optB88-vdW predicts that NiPdSi2 (No. 25) has a density of states within about 0.4 eV of the Fermi level of 0.293 states/eV per atom.

r²SCAN gives the Se_Te (q = 0) defect (site 1 of 2) in a sheet of Al8Te4SeS3 (32-atom supercell) a calculated widest gap near the Fermi level of 1.722 eV and a calculated gap between filled and empty levels of 1.722 eV.

B3LYP predicts that Au3K3Sb2 (No. 166) has a calculated widest gap near the Fermi level of 2.106 eV and a calculated gap between filled and empty levels of 2.106 eV.

HSE predicts that a (001) slab of galena (lead(II) sulfide) (12.0 Å thick film) has an ionization potential of 4.91 eV. In experiments on PbS (Fm-3m), the ionisation energy is 5 eV (photoemission threshold).

GGA-PBE gives a (110) slab of body-centered cubic tantalum (21.1 Å thick film) a work function of 4.73 eV. As measured, it has a work function of 4.74 eV (single crystal, (110) face, recommended from several methods).

GGA-PBE gives the Ga_Si defect (next to 1 C) in GeSi3C3Sn (No. 156) (sublattice concentration 1/12) (remark: doubtful) a substitution energy of -0.09 eV.

SevenNet-0 (machine-learned potential) predicts that the Sn_In defect (site 1 of 2) in GaIn2Sb3 (No. 156) (sublattice concentration 1/8) has a substitution energy of 0.29 eV.

HSE06@PBE gives the V_Ge (q = 0) defect in GeSb2S4 (No. 160) (28-atom supercell) (remark: doubtful: a single step from semilocal orbitals may not be sound here) a calculated widest gap near the Fermi level of 0.753 eV and a calculated gap between filled and empty levels of 0.753 eV.

GGA-PBEsol predicts that a neutral Se vacancy (next to 4 Cd) in Cd4Zn2S3Se3 (P3m1) (36-atom cell) has a mean outward shift of the defect site's first shell of neighbours of -0.532 Å and a largest shift of a host atom of 0.562 Å.

vdW-DF2 predicts that BiLi9Sb2 (No. 71) has a volume of 19.3 Å³/atom.

GGA-PBE predicts that a (001) slab of beta-tungsten (3.1 Å thick film) (remark: doubtful: it includes the strain energy of another functional's geometry) has a surface energy of 3.52 J/m2. In experiments on W (Im-3m), the mean surface energy is 2.9 J/m².

GGA-PBEsol predicts that HgCd2Zn3S6 (No. 6) has a calculated band gap of 1.00 eV.

optB86b-vdW gives a two-dimensional (2D) nanosheet of rhombohedral molybdenum disulphide (1L) a hole mass (harmonic mean over directions) of 0.581 m_e.

GGA-PBEsol predicts that the Sn_Si (q = 0) defect in SnMg2SiN4 (No. 82) (32-atom supercell) has a mean outward shift of the defect site's first shell of neighbours of 0.263 Å and a largest shift of a host atom of 0.266 Å.

GGA-PBE predicts that a (11-20) slab of SnHgN2 (No. 160) (3.6 Å thick film) has an ionization potential of 5.28 eV.

r²SCAN gives Fe substituting for W in TaWCo6 (P4/mmm) (1 in 4) a lattice constant a of 3.604 Å, a lattice constant c of 7.125 Å, a mean distance from the doped site to its 12 nearest neighbours of 2.500 Å and a change in volume per atom of 0.753 %.

RPBE+D3(BJ) gives a (110) slab of cubic indium phosphide (No. 216) (10.5 Å thick film) (remark: doubtful: it includes the strain energy of another functional's geometry) a surface energy of 0.99 J/m2. As measured, it has a surface energy of 0.86 J/m² ((110) face, fracture surface energy).

GGA-PBE gives the V_Ga (q = 0) defect in MgGaAlO4 (No. 160) (28-atom supercell) a net spin moment of the cell of 3 μB and a largest spin moment on one atom of 0.522 μB.

GGA-PBE gives the (010) surface of CoNiGeSi (Pmc21) (5.9 Å film) a density of states within about 0.2 eV of the Fermi level of 0.544 states/eV per atom.

r²SCAN predicts that a (11-20) slab of WC-type niobium nitride (5.9 Å thick film) has a surface energy of 3.13 J/m2.

HSEsol gives a (10-10) slab of AlSc2N3 (No. 164) (13.4 Å thick film) an electron affinity of 2.74 eV.

LDA predicts that a two-dimensional (2D) nanosheet of vanadium diselenide (No. 164) (2 layers thick) has a work function of 5.35 eV. In experiments on VSe2 (P-3m1), the work function is 5 eV (film, 1 layer, 300 K, synchrotron photoemission).

LDA predicts that the (100) surface of NaMnP (P4/nmm) (9.4 Å film) has a density of states within about 0.2 eV of the Fermi level of 0.576 states/eV per atom, a spin polarisation near the Fermi level of -44.41 % and a largest spin moment on one atom of 2.810 μB.

LDA predicts that the Se_S defect (site 3 of 4) in Mo3WS4Te4 (No. 156) (sublattice concentration 1/16) (remark: doubtful: it includes the strain energy of another functional's geometry) has a substitution energy of 0.63 eV.

r2SCAN0+D4 gives Ag8S3O (No. 216) a calculated band gap of 3.23 eV.

LDA predicts that a two-dimensional (2D) nanosheet of B6C3SeS2 (remark: doubtful) has an ionization potential of 5.05 eV.

PET-OMAD-S (machine-learned potential) gives a (010) slab of ZnCd2STe2 (No. 8) (8.8 Å thick film) a surface energy of 0.29 J/m2.

LDA predicts that Zn substituting for Al (4-fold site) in Al4GeO8 (C2/m) (12.5% Zn) has a net spin moment of the cell of 0.929 μB and a largest spin moment on one atom of 0.173 μB.

GGA-PBE gives the Rh_Al (q = 0) defect (site 3 of 5) in Al5Rh (No. 38) (36-atom supercell) a density of states within about 0.4 eV of the Fermi level of 0.358 states/eV per atom.

GGA-PBEsol gives a (11-20) slab of CoMn (No. 187) (6.1 Å thick film) (remark: doubtful) a surface energy of 3.83 J/m2.

PBE+D3(BJ) predicts that a neutral S vacancy (site 1 of 4) in WMoS2Se2 (P3m1) (36-atom cell, from the pure elements) has a formation energy of 3.47 eV.

r2SCAN0 predicts that a (110) slab of chalcopyrite copper aluminum diselenide (6.0 Å thick film) has a calculated band gap of 2.48 eV. Experiment gives bulk CuAlSe2 (I-42d) a band gap of 2.6 eV.